Computed values

According to GGA-PBE, ordered Sn0.5Ge0.5O2 (space group I-4m2, tetragonal) has a mean atomic volume of 12.6 Å³ per atom.
At the MACE-MPA-0 (machine-learned potential) level, Zn2HfGeO6 (space group R3, rhombohedral) shows a mean atomic volume of 10.9 Å³ per atom.
According to GGA-PBE, beta1-Cu3Al (space group Fm-3m, cubic) has a mean atomic volume of 12.5 Å³ per atom.
At the AM05 level, zinc blende ZnS (space group F-43m, cubic) shows a mean atomic volume of 19.4 Å³ per atom. In the lab, it shows a volume of 19.78 Å³/atom (diffraction).
According to MEAM (force field), beta-silicon carbide has a mean atomic volume of 10.4 Å³ per atom. In the lab, it shows a volume of 10.35 Å³/atom (diffraction).
At the GFN1-xTB (tight binding) level, SnGeSi22 (space group P1, triclinic) shows a mean atomic volume of 22.4 Å³ per atom.
According to r²SCAN+D3(BJ), ordered In0.5Ga0.5Se (space group R3m, rhombohedral) has a mean atomic volume of 26.9 Å³ per atom.
At the GGA-PBEsol level, L11 NiCu shows a mean atomic volume of 10.8 Å³ per atom.
According to PET-MAD-S 1.6 (machine-learned potential), Ga2NAs (space group R3m, rhombohedral) has a mean atomic volume of 17.2 Å³ per atom.
At the SevenNet-0 (machine-learned potential) level, TaNbWP3 (space group Amm2, orthorhombic) shows a mean atomic volume of 15.4 Å³ per atom.
At the GGA-PBEsol level, rock-salt PbSe (space group Fm-3m) shows a mean atomic volume of 28.4 Å³ per atom. In experiments on it, the volume is 28.71 Å³/atom (diffraction).
According to PET-OMAD-S (machine-learned potential), potassium thioantimonate (space group I-43m, cubic) has a mean atomic volume of 28.1 Å³ per atom. Experiment gives K3SbS4 (Cmc21) a volume of 29.12 Å³/atom (diffraction).